Computed values

Formula  Symmetry  Case  Functional  Remark  Volume [Å³ per atom]  lab value
ScGe₂InTe₅  P3m1  -  rev-vdW-DF2  -  29  -
Th₂FeS₅  C2/c  magnetic ordering: ferromagnetic  PBEsol  -  20  -
AgCrS₂  R3m  spin-paired calculation  PBEsol  -  15  AgCrS2 (R3m): volume = 17.93 Å³/atom (4 K, diffraction)
LiNbO₃  P2₁/c  -  PET-OMat-S (machine-learned potential)  -  13  LiNbO3 (R3c): volume = 10.63 Å³/atom (293 K, diffraction)
ordered Ga₀.₄Al₀.₆P₀.₆As₀.₄  Cm  -4.5% (100) biaxial strain  LDA  -  20  -
SrSc2HfO6  Pmc21  -  MACE-MPA-0 (machine-learned potential)  -  12  -
BaSrTi2O6  Amm2  -  RPBE  -  13  -
InBNSb  P3m1  +2.4% (0001) biaxial strain  PBEsol  -  18  -
NiFe  C2/c  -  MEAM (force field)  -  12  NiFe (P4/mmm): volume = 11.49 Å³/atom (diffraction)
SnSiO4  F222  -3% biaxial strain in the (001) plane  PBE  -  17  -
zinc-blende GaP  F4̄3m  -  PBE  -  21  volume = 20.24 Å³/atom (diffraction)
AuAg₂In  P3m1  +1.2% (112̄0) biaxial strain  PET-OMat-S (machine-learned potential)  -  20  -
tetragonal BaTiO₃  P4mm  +2% (001) biaxial strain  rigid-ion Morse (force field)  doubtful  13  unstrained BaTiO3 (P4mm): volume = 12.81 Å³/atom (298 K, diffraction)
ordered Cd₀.₅Zn₀.₅O  P4̄m2  +0.75% uniaxial deformation along [100]  PET-MAD-S 1.6 (machine-learned potential)  -  14  -
FeS  P6₃/mmc  under 2 GPa pressure  PBEsol  doubtful  12  FeS (P-62c) at ambient pressure: volume = 15.10 Å³/atom (diffraction)
Th₂SbO₂I  P4mm  -  MACE-MPA-0 (machine-learned potential)  -  22  -
Sr₄Hf₃O₁₀  I4/mmm  -  r²SCAN  -  14  -
AlB₂As₃  P6̄m2  -  PBE+D3(BJ)  -  18  -
BaZrGa6  P4/mmm  -  PBEsol  -  20  -
HfZr3O8  P-42m  -  PBE  -  11  -
GaAlNAs  R3m  +0.75% biaxial strain in the (0001) plane  PBEsol  -  17  -
Li₈GeO₆  R3̄  +0.8% (0001) biaxial strain  rigid-ion Morse (force field)  -  8  unstrained Li8GeO6 (P63cm): volume = 9.37 Å³/atom (diffraction)
Zr₅CN₄  C2/m  -0.8% (100) biaxial strain  PET-OMat-S (machine-learned potential)  -  12  -
WHfS₄  P6̄m2  -  rev-vdW-DF2  -  20  -
HfWTi₃C₅  R3m  -  PET-OMAD-S (machine-learned potential)  -  10  -
TaMoIrCo₅  Amm2  +2% (001) biaxial strain  SevenNet-0 (machine-learned potential)  -  13  -
Pt₂PdNiSi₄  Pm  -  PET-OMat-S (machine-learned potential)  -  14  -
Hf₂SiO  R3̄m  -  MACE-MPA-0 (machine-learned potential)  doubtful: it relaxed to a cell whose proportions differ from the given one's by over 8%  15  -
GeSi₅C₆  P3m1  -  r²SCAN  -  11  -
LaYCr2O6  R3  +1% uniaxial strain along [0001]  PBE  -  12  -
Sc4InBAs6  P3m1  -  r²SCAN  -  25  -
TlGaTeSe  Ima2  -  MACE-MPA-0 (machine-learned potential)  -  31  -